Calculations on KLaZr2O6 (P4/mmm) with DFT-r2SCAN yield a volume of 14.1 Å³ per atom. With DFT-PBEsol, we obtain for HfMoC2 (P4/mmm) (on the lattice of TaMoC2) a mean distance to the nearest neighbour of 2.195 Å and a mean distance from the Hf site to its 6 nearest neighbours of 2.195 Å. Calculations on In3Ag5O4 (Cm) with DFT-PBEsol yield a volume of 18.5 Å³ per atom. Calculations on SnPbO2 (P4/nmm) with LAK yield a hole mass (harmonic mean over directions) of 1.687 m_e. With PET-OMAD-S (machine-learned potential), we obtain for GaAlPSb (I-4m2) a shear modulus (Hill average) of 33.36 GPa, a Young's modulus (Hill average) of 85.08 GPa, a highest zone-centre vibration of the computed cell of 379.8 cm⁻¹, an energy relative to the Pmm2 order of -0.974 meV/atom, a Poisson's ratio (Hill average) of 0.275 and a Vickers hardness (empirical estimate) of 5.038 GPa. With SCC-DFTB (tight binding), we obtain for fcc metallic silver a density of states within about 0.2 eV of the Fermi level of 0.338 states/eV per atom and a mean Fermi velocity of 11.65 10⁵ m/s. Measurements on ZnF2 (phase not stated) find a density of 4.95 g/cm³ (tetragonal). Calculations on zinc(II) fluoride (ZnF2) (Fm-3m) with DFT-r2SCAN yield a density of 5.515 g/cm³, a mean distance to the nearest neighbour of 2.162 Å, a lattice constant a of 4.993 Å and a shortest distance from Zn to another atom of 2.162 Å. In the lab, LaAlO3 (R-3c) shows a band gap of 5.6 eV (single crystal, optical measurement). Calculations on lanthanum aluminium oxide (LaAlO3) (P3m1) with SCAN yield a calculated smallest direct gap of 3.317 eV. With MACE-MPA-0 (machine-learned potential), we obtain for CuAu-ordered GaAlAs2 (P-4m2) a volume of 23.6 Å³ per atom. Calculations on Cd3Zn3S5Se (P3m1) with Stillinger-Weber (force field) yield a volume of 22.8 Å³ per atom. With DFT-PBEsol, we obtain for NaLiMn3O6 (C2) (remark: without LO-TO splitting) a highest zone-center phonon of 594 cm⁻¹. With SCAN, we obtain for cubic perovskite YRh3B a density of states within about 0.2 eV of the Fermi level of 0.652 states/eV per atom.